1. LaPtAlSi2 (I4mm, tetragonal), neutral La interstitial, supercell of 45 atoms: r²SCAN-L DOS within ~0.4 eV of E_F 0.366 states/eV per atom
2. Sr2CdTeO6 (C2/m, monoclinic), (010) face, 5.7 Å slab: HSEsol theoretical minimum vertical band gap 2.638 eV [experimental value: bulk Sr2CdTeO6 (P21/c): band gap = 3.8 eV (powder, diffuse reflectance)]
3. MnPd6In (P4/mmm, tetragonal): GGA-PBEsol DOS within ~0.4 eV of E_F 0.850 states/eV per atom, spin polarization near E_F 7.57 %, largest atomic spin magnetic moment 3.816 μ_B
4. SrAu6Ga4 (P-6m2), neutral Ga vacancy (8-fold site), 33-atom cell: r²SCAN average outward relaxation of the first-neighbor shell around the defect -0.180 Å, largest displacement of a host atom 0.859 Å